Simulation summary

Crystal, Space group, Case, Theory, Result, expt.
In₄Ag₂Au₃, "P3m1, no. 156", "neutral point defect In_Ag (10-fold site), relative to the pure elements, supercell of 36 atoms", DFT-r2SCAN, E_f -0.70 eV, -
D019 Ir₃W, -, "point defect Ta_W, 16.7% Ta substitution", DFT-r2SCAN, cell length a 5.525 Å; unit-cell edge length c 4.413 Å; average bond length at the dopant site (12 nearest neighbors) 2.758 Å; per-atom volume change ΔV/V_0 0.383 %, -
delta′-niobium mononitride, "P6₃/mmc, no. 194", -, DFT-PBEsol, cell volume per atom 10.4 Å³ per atom, volume = 10.55 Å³/atom (diffraction)
ordered Mg₀.₅Hg₀.₅S (112̄0), "R3̄m, no. 166", thickness t = 3.9 Å, DFT-PBEsol, electron affinity 3.69 eV, -